Formula & Symmetry & System & Theory & Remark & Result & experiment \\
\hline
monoclinic MgZn$_4$O$_5$ & Cm & +2% biaxial strain in the (100) plane, other dimensions held & AM05 & - & directionally averaged hole effective mass (harmonic mean) 0.552 m_e & - \\
orthorhombic BiSbTe$_3$ & Pnma & - & r2SCAN+rVV10 & - & directionally averaged hole effective mass (harmonic mean) 0.205 m_e & BiSbTe3 (R-3m): hole mass = 0.14 m_e (single crystal, cyclotron mass, field normal to sample surface, p-type metallic sample, Shubnikov-de Haas oscillations) \\
ZnGa$_2$O$_4$ spinel & - & - & WC & - & computed min. direct gap 2.745 eV & - \\
trigonal Al$_3$B$_5$N$_8$ & P3m1 & - & PBE+D3(BJ) & - & formation energy per atom -0.53 eV per atom & - \\
chalcopyrite MgSiAs$_2$ & - & - & PW91 & - & elastic stiffness constant C$_{33}$ 68.95 GPa; elastic stiffness constant C$_{44}$ 41.27 GPa; Hill-averaged Poisson ratio 0.293; longitudinal wave velocity of the polycrystalline aggregate 5.316 km/s; transverse wave speed c$_T$ in a polycrystalline solid 2.878 km/s; Debye temperature derived from elastic moduli 329.3 K & - \\
monoclinic Ga$_2$Al$_2$As$_3$Bi & Pm & +3% biaxial strain in the (001) plane & PET-OMat-S (machine-learned potential) & - & E(ε) − E(0) 16.64 meV per atom; average in-plane stress (tensile positive) 3.225 GPa & - \\
tetragonal ScGaAlN$_3$ & I4mm & - & PET-MAD-S 1.6+D3(BJ) (machine-learned potential) & - & bulk modulus B 232 GPa & - \\
tetragonal Mg$_2$CdZnS$_4$ & I-42m & +1.2% biaxial strain in the (001) plane & PBE & - & E(ε) − E(0) 1.087 meV per atom; average in-plane stress (tensile positive) 0.676 GPa & - \\
gamma-CuBr & F-43m & -1% uniaxial strain along [111] & PBEsol & doubtful & σ$_{uniaxial}$ (tensile > 0) -0.535 GPa & - \\
hexagonal InPb$_2$N & P6$_3$/mmc & - & MACE-MPA-0 (machine-learned potential) & - & softest optical mode frequency at q = 0 (negative if unstable) 10.08 cm-1 & - \\
orthorhombic W$_2$Ag & Fmmm & - & LAK & - & electronic DOS in a window of about ±0.2 eV centered on the Fermi energy 0.629 states/eV per atom; average band velocity magnitude at E$_F$ 5.549 10⁵ m/s & - \\
monoclinic Sc$_7$Cl$_{10}$ & C2/m & -1% biaxial strain in the (001) plane & SevenNet-l3i5 (machine-learned potential) & - & E(ε) − E(0) 0.701 meV per atom; average in-plane stress (tensile positive) -0.425 GPa & - \\
monoclinic AgCu$_2$Al$_6$ & P2/m & - & PET-OMAD-S (machine-learned potential) & - & softest optical mode frequency at q = 0 (negative if unstable) 36.38 cm-1 & - \\
hexagonal CdTe & P6$_3$mc & -1% uniaxial strain along [1-100] & PBE0@PBE & - & computed band gap E$_g$ 2.21 eV & CdTe (wurtzite, P63mc): band gap = 1.53 eV (nanostructure, micro-photoluminescence) \\
trigonal PtS$_2$ & P-3m1 & - & LDA+SOC & - & computed band gap E$_g$ 0.00 eV & band gap = 0.7 eV (powder, quoted from Hulliger) \\
trigonal Ge$_7$SiC$_8$ & P3m1 & - & rev-vdW-DF2 & - & electronic DOS in a window of about ±0.4 eV centered on the Fermi energy 0.172 states/eV per atom & - \\
rhombohedral V$_3$InO$_6$ & R3 & no spin & LDA+U & - & computed band gap E$_g$ 0.00 eV & - \\
trigonal Hf$_4$In$_2$BO & P-3m1 & - & PBEsol & - & density 11.48 g cm⁻³; nearest-neighbor distance averaged over all atoms 2.474 angstrom; lattice parameter along the a axis 3.354 angstrom; cell parameter along the c axis 14.41 angstrom; ⟨d⟩ from the Hf site to its 3 NNs 2.284 angstrom & - \\
tetragonal BaO$_2$ & I4/mmm & +1.5% uniaxial strain along [110] & HSE06@PBE & - & computed min. direct gap 3.860 eV & - \\
cubic Ca$_3$Sr & Pm-3m & - & MACE-MPA-0 (machine-learned potential) & - & G$_{VRH}$ 6.75 GPa; polycrystalline Young's modulus (Hill) 17.73 GPa; elastic stiffness constant C$_{11}$ 18.32 GPa; elastic stiffness constant C$_{12}$ 14.48 GPa; elastic stiffness constant C$_{44}$ 14.55 GPa; Hill-averaged Poisson ratio 0.313 & - \\
Ga8P7As & Cm & - & PET-OMAD-S (machine-learned potential) & - & V/N 20.5 Å^3/atom & - \\
Lu3Sc5S & P-62m & - & PBE & - & V/N 24.1 Å^3/atom & - \\
orthorhombic Ge$_3$SiO$_8$ & Immm & - & PBE & - & directionally averaged hole effective mass (harmonic mean) 1.339 m_e & - \\
Na3CuI4 & R-3m & at 1 GPa & PBE & - & V/N 30.1 Å^3/atom & - \\
B2 AgMg & Pm-3m & - & r2SCAN & without LO-TO splitting & maximum zone-center phonon frequency (no LO-TO splitting) 206 cm-1 & - \\
rhombohedral Mg$_3$Al$_2$O$_6$ & R3m & - & rigid-ion Morse (force field) & without LO-TO splitting & maximum zone-center phonon frequency (no LO-TO splitting) 819 cm-1 & - \\
trigonal Ru$_3$Co$_6$Ni$_5$ & P3m1 & - & PBEsol & - & density 10.10 g cm⁻³; nearest-neighbor distance averaged over all atoms 2.459 angstrom; lattice parameter along the a axis 2.544 angstrom; cell parameter along the c axis 27.88 angstrom; ⟨d⟩ from the Ni site to its 12 NNs 2.506 angstrom & - \\
B2 RuTa & Pm-3m & - & PBE & - & V/N 16.0 Å^3/atom & volume = 16.19 Å³/atom (diffraction) \\
t-ZrO$_2$ & - & - & WC & - & m$_e$* 0.78 m_e & - \\
9R Li & R-3m & +2% uniaxial strain along [0001], other dimensions held & BLYP & - & computed band gap E$_g$ 0.00 eV & unstrained Li (R-3m): band gap = 0 eV (a metal, no gap) \\
rhombohedral KIO$_3$ & - & started as R3 & SevenNet-0 (machine-learned potential) & - & formation energy per atom -1.03 eV per atom & KIO3 (P1): formation enthalpy = -508.4 kJ/mol (298 K) \\
clinopyroxene MgGeO3 & C2/c & +1.2% uniaxial strain along [001] & LDA & - & m$_e$* 0.35 m_e & - \\